Computed values

## TiV5Cr2 (space group I4/mmm)
LDA results
V/N: 12.4 Å³/atom

## MnFeZrGe2 (space group I-4m2), +3% biaxial strain in the (110) plane
CHGNet 0.3.0 (machine-learned potential) results
V/N: 15.8 Å³/atom

## Mo2Sb3 (space group R-3c)
PBEsol results
V/N: 22.3 Å³/atom

## gallium vanadate (GaVO₄) (space group Cmcm, no. 63), -0.75% uniaxial strain parallel to [100]
PBEsol results
V/N: 11.5 Å³/atom

## Lu₂O₅Se (space group Aem2, no. 39)
MACE-MPA-0+D3(BJ) (machine-learned potential) results
V/N: 13.4 Å³/atom

## L12 titanium trialuminide, -1% uniaxial strain parallel to [110]
EAM (force field) results
V/N: 16.5 Å³/atom

## MoRu3Si2 (space group P4/mmm)
optB88-vdW results
V/N: 13.5 Å³/atom

## chalcopyrite AgInS2 (space group I-42d), +2.25% biaxial strain in the (001) plane
r2SCAN results
V/N: 24.8 Å³/atom
expt.: unstrained AgInS2 (I-42d): volume 24.16 Å³/atom (diffraction)

## Zn6S5Te (space group R3)
PET-OMat-S (machine-learned potential) results
V/N: 21.6 Å³/atom

## Ga7P2N4Sb (space group R3m)
r2SCAN results
V/N: 16.2 Å³/atom

## Hf₂Se₆Ti (space group C2/m, no. 12), +0.5% uniaxial strain parallel to [010]
r2SCAN+D3(BJ) results
V/N: 24.1 Å³/atom

## Co₂Si₂U (space group P4/nmm, no. 129)
PET-OMat-S (machine-learned potential) results
V/N: 14.2 Å³/atom

## ordered NaLiMg₀.₅Zn₀.₅Te₂ (space group Cm, no. 8)
HSE06 results
V/N: 27.3 Å³/atom

## Pb₃Sn (space group Pmmn, no. 59)
r2SCAN results
V/N: 40.3 Å³/atom

## Cl₆CsInPb (space group P312, no. 149), biaxial ε∥ = +1.5%, (0001) plane
HSE06 results
V/N: 38.0 Å³/atom

## MoNbTe₄ (space group Amm2, no. 38), +1.6% uniaxial strain parallel to [100]
rev-vdW-DF2 results
V/N: 26.1 Å³/atom

## CoGeNi₃Si₃ (space group R3, no. 146), biaxial ε∥ = -3%, (0001) plane
r2SCAN+rVV10 results
V/N: 10.9 Å³/atom

## S₆Se₄Ti₄V (space group P3m1, no. 156)
rVV10 results
V/N: 20.4 Å³/atom

## BaHgSn (space group P63/mmc)
PBEsol results
V/N: 32.6 Å³/atom
expt.: volume 33.17 Å³/atom (diffraction)

## C₁₀H₈Br₂F₂N₂Pd (space group P1̄, no. 2), at a pressure of 0.5 GPa
rVV10 results
V/N: 11.7 Å³/atom

## BiGa₃N₄ (space group Pmm2, no. 25)
PBEsol results
V/N: 13.2 Å³/atom

## As₄Ga₂MgSi (space group C2, no. 5)
PET-OMAD-S (machine-learned potential) results
V/N: 23.1 Å³/atom

## AgIr₈ (space group I4/mmm, no. 139)
r2SCAN results
V/N: 14.9 Å³/atom

## ordered In₀.₆Ga₀.₄P (space group R3̄m, no. 166)
r2SCAN results
V/N: 19.1 Å³/atom

## Co5Mn3 (space group Pmm2)
PBEsol results
V/N: 10.0 Å³/atom

## CuIn₃O (space group P4/mbm, no. 127)
r2SCAN results
V/N: 19.4 Å³/atom

## Nb₃Ni₄ (space group I4/mmm, no. 139)
r2SCAN results
V/N: 13.8 Å³/atom

## manganese mononitride (MnN) (space group I4/mmm, no. 139), biaxial ε∥ = +2%, (001) plane
TM results
V/N: 9.2 Å³/atom

## CoNi₂Pt₃Si₃ (space group Imm2, no. 44)
PBEsol results
V/N: 13.2 Å³/atom

## F₆ReSr (space group R3̄, no. 148)
PBEsol results
V/N: 20.2 Å³/atom

## AgMnTiS4 (space group Imma), +1.5% biaxial strain in the (001) plane
MACE-MPA-0 (machine-learned potential) results
V/N: 19.9 Å³/atom

## GeO₃Ti (space group I4/m, no. 87)
PBEsol results
V/N: 13.6 Å³/atom